DFT results

Within PBE, SnGeSi4N8 [Pm, monoclinic] ((001) biaxial strain, ε = +1%) is found to have a cell length a of 7.957 angstrom, a unit-cell parameter b of 3.065 angstrom, a unit-cell parameter c of 7.988 angstrom, a crystallographic density D_x of 4.085 g/cm3, a mean NN distance of 1.772 angstrom and a smallest first-neighbour distance of germanium of 1.876 angstrom. B19 TiPd [Pmma] (+3% uniaxial strain along [010]) was studied in PBE, where its cell length a equals 4.539 angstrom, its unit-cell parameter b equals 2.883 angstrom, its unit-cell parameter c equals 4.864 angstrom, its crystallographic density D_x equals 8.049 g/cm3, its mean NN distance equals 2.736 angstrom and its smallest first-neighbour distance of palladium equals 2.736 angstrom. Experiment gives TiPd (Pmma) a = 4.56 Å (powder, X-ray diffraction, on the paper's own axes). Within PBE, InGaAs2 [P3m1] is found to have a cell length a of 4.209 angstrom, a unit-cell parameter c of 6.953 angstrom, a crystallographic density D_x of 5.206 g/cm3 and a mean NN distance of 2.543 angstrom. Within r²SCAN, AgCrS2 [R3m, rhombohedral] (uniaxial strain ε = +1% along [0001]) is found to have a cell length a of 3.516 angstrom, a unit-cell parameter c of 20.56 angstrom, a crystallographic density D_x of 5.069 g/cm3, a mean NN distance of 2.412 angstrom, a smallest first-neighbour distance of chromium of 2.391 angstrom and a maximum distance from Cr to its first-shell neighbors of 2.444 angstrom. When unstrained AgCrS2 (R3m) is measured, a = 3.488, c = 20.414 Å (4 K, diffraction). ordered Sn0.25Ge0.75 [P63mc, hexagonal] was studied in PBEsol, where its cell length a equals 4.167 angstrom, its unit-cell parameter c equals 13.68 angstrom, its crystallographic density D_x equals 5.436 g/cm3, its mean NN distance equals 2.516 angstrom, its smallest first-neighbour distance of tin equals 2.594 angstrom and its maximum distance from Sn to its first-shell neighbors equals 2.640 angstrom. Within PBE, Si5CGe4 [I-4m2, tetragonal] is found to have a cell length a of 3.776 angstrom, a unit-cell parameter c of 26.91 angstrom, a crystallographic density D_x of 3.834 g/cm3, a mean NN distance of 2.297 angstrom, a smallest first-neighbour distance of germanium of 2.370 angstrom and a maximum distance from Ge to its first-shell neighbors of 2.378 angstrom. Within PBEsol, T2-Mo5B2Si (under an applied pressure of 15 GPa) is found to have a cell length a of 5.910 angstrom, a unit-cell parameter c of 10.83 angstrom, a crystallographic density D_x of 9.299 g/cm3, a mean NN distance of 2.258 angstrom, a smallest first-neighbour distance of boron of 2.037 angstrom and a maximum distance from B to its first-shell neighbors of 2.351 angstrom. When Mo5B2Si (T2, tetragonal D8, I4/mcm) at ambient pressure is measured, the density is 8.8 g/cm³. When Mo5B2Si (tetragonal, I4/mcm) at ambient pressure is measured, a = 5.998, c = 11.027 Å. HfWO5 [Pmn21, orthorhombic] ((010) biaxial strain, ε = -1%) was studied in PBEsol, where its cell length a equals 3.796 angstrom, its unit-cell parameter b equals 3.923 angstrom, its unit-cell parameter c equals 13.08 angstrom, its crystallographic density D_x equals 7.541 g/cm3, its mean NN distance equals 1.886 angstrom and its smallest first-neighbour distance of hafnium equals 1.970 angstrom. Within r²SCAN, a sheet of VReS4 is found to have a cell length a of 3.123 angstrom, a unit-cell parameter b of 5.430 angstrom, a mean NN distance of 2.346 angstrom and a height difference Δz between the highest and lowest atoms of 3.035 angstrom. GaAlNP [Pmc21, orthorhombic] ((001) biaxial strain, ε = +1.5%) was studied in PBEsol, where its cell length a equals 3.558 angstrom, its unit-cell parameter b equals 6.128 angstrom, its unit-cell parameter c equals 5.644 angstrom, its crystallographic density D_x equals 3.823 g/cm3, its mean NN distance equals 2.054 angstrom and its smallest first-neighbour distance of aluminum equals 1.904 angstrom. MoCrO3S3 [Pm] was studied in PBE+D3(BJ), where its cell length a equals 5.434 angstrom, its unit-cell parameter b equals 6.010 angstrom, its unit-cell parameter c equals 5.557 angstrom, its crystallographic density D_x equals 2.944 g/cm3, its mean NN distance equals 1.856 angstrom and its ∠(a, c) of the conventional cell equals 114.8 °. SmCrSn3 [P63/mmc, hexagonal] was studied in PBE, where its cell length a equals 6.791 angstrom and its unit-cell parameter c equals 6.020 angstrom.